Calculated properties

formula, space group, system, method, computed band gap [eV], measured
SnNbSe₃S, Pm, -, DFT (LDA), 0.0, -
GaAl₃P₃As, Amm2, -, DFT-PBEsol, 1.2, -
(100)-oriented GaAlN₂ surface, Pca2₁, 11.0 Å slab, DFT-PBEsol, 2.1, -
BaSrTi2O6, Pmm2, -, DFT (r2SCAN), 2.5, "BaSrTi2O6 (alloy, Pm-3m): band gap 3.46 eV (film, optical absorption edge)"